Computed values

compound & symmetry & functional & bulk modulus [GPa] & observed \\
\hline
rock-salt MgS & Fm-3m & B3LYP & 75 & bulk modulus 78.9 GPa (powder, high-pressure equation of state) \\
dicalcium nitride & R$\bar{3}$m & RPBE, Reuss's bound, as under hydrostatic pressure & 30 & bulk modulus 45 GPa (synchrotron powder XRD in a diamond-anvil cell at room temperature) \\
diiron phosphide & P$\bar{6}$2m & r2SCAN+D3 & 237 & bulk modulus 165 GPa (powder) \\
CsCl-type AgLa & Pm$\bar{3}$m & r²SCAN & 55 & bulk modulus 48.9 GPa (270 K, from measured elastic constants) \\